Computed values

| formula | symmetry | functional | result | observed |
|---|---|---|---|---|
| orthorhombic Pb2SnF6 | Aem2 | DFT (r2SCAN) | ΔEf -2.5 eV/atom | - |
| hexagonal ScI3 | P6_3/mcm | r2SCAN+rVV10 | net magnetization 0.0 μ_B/atom | - |
| tetragonal KLi2TaS4 | I-42m | hybrid DFT (HSE06) | computed lowest direct bandgap 3.49 eV | - |
| tetragonal HfZrPdH2 | I4mm | DFT (r2SCAN) | atomic volume 13 Å3/atom | - |
| alpha-Bi2Ti4O11 | - | DFT (r2SCAN) | εs 56 | static permittivity = 51 (microwave dielectric ceramic) |
| tetragonal SrPdSi3 | I4mm | DFT (r2SCAN) | ΔEf -0.5 eV/atom | - |
| monoclinic Fr2SnBi2 | C2/m | r2SCAN+rVV10 | density 7.31 g/cm³; formation energy with respect to competing phases 35 meV atom⁻¹; D(EF) 0.26 per eV per atom | - |
| orthorhombic TlCuZrSe3 | Cmcm | a calculation of effective masses (r2SCAN on HSE06's structure, without spin-orbit coupling) | direction-averaged hole mass 0.51 m_0; conduction-band density of states effective mass 1.01 m_0; smallest principal value of the conduction-band effective mass tensor 0.28 m_0; electron effective mass in the heaviest direction 2.99 m_0; energy separation to the next conduction band at the CBM 0.23 eV; valence-band DOS effective mass 1.19 m_0 | - |
| tetragonal Sr2La3N3H4 | I4/mmm | DFT (r2SCAN) | formation energy with respect to competing phases 53 meV atom⁻¹ | - |
| monoclinic SbSBr | C2/m | HSE06+D3 | computed VBM–CBM gap 2.1 eV | SbSBr (Pnma): band gap = 2.22 eV |
| tetragonal BaAgO2 | P4_2/mmc | DFT (r2SCAN) | atomic volume 17 Å3/atom | - |
| cubic Li2IrAl | F-43m | DFT (r2SCAN) | electron-phonon resistivity at 300 K 6 micro-ohm cm | - |